Computed values

WNi [Cmcm, no. 63] by PET-OMat-S (machine-learned potential) (remark: without LO-TO splitting) → top zone-centre optical mode 307 cm⁻¹
Na2Mg2SbAs [P4mm], 1 + 1 superlattice by DFT (r2SCAN) → formation energy per atom -0.71 eV atom⁻¹
ordered In0.625Ga0.375Sb [I-4m2, no. 119] by hybrid DFT (HSE06) → mh* (harmonic average over directions) 0.057 m_e, enthalpy of mixing ΔH_mix from the F-43m end members InSb and GaSb 17.80 meV/atom
SrZn2P2 [P-3m1, no. 164] by DFT (PBEsol) → unit-cell edge length a 4.050 Å, c 7.024 Å, density 4.667 g/cc, ⟨dNN⟩ 2.552 Å [lab value: a = 4.1 Å (powder, Guinier X-ray diffraction)]
Co4N [Pm-3m], -3% biaxial strain in the (111) plane by DFT (PBEsol) → calculated band gap 0.00 eV
ZrPdNiSn [F-43m, no. 216] by RPA@r2SCAN → formation energy per atom -0.65 eV atom⁻¹
Ti2Rh2Co3Ni [Fmmm, no. 69], -1.2% uniaxial strain along [001] by DFT (PBEsol) → lowest optical-branch frequency at the BZ center (negative for an imaginary mode) 112.8 cm⁻¹
Sn5GeSi4 [Imm2] by DFT (r2SCAN) → formation energy per atom 0.12 eV atom⁻¹
silver metagermanate (Ag2GeO3) [Cc, no. 9] by TASK → electron effective mass 0.43 m_e
wurtzite InN [P63mc], +3% shear strain between [1-100] and [0001] by hybrid DFT (HSE06) → calculated minimum direct band gap 0.685 eV, strain-induced change in total energy 2.256 meV/atom, shear stress 1.796 GPa [lab value: unstrained InN (P63mc): band gap = 0.7 eV (photoluminescence)]
Pd2Au [C2/c, no. 15] by hybrid DFT (HSE06) → calculated band gap 0.00 eV
Pb2ZnSnSe4 [R-3m, no. 166] by PET-OMat-S (machine-learned potential) → formation energy per atom -0.47 eV atom⁻¹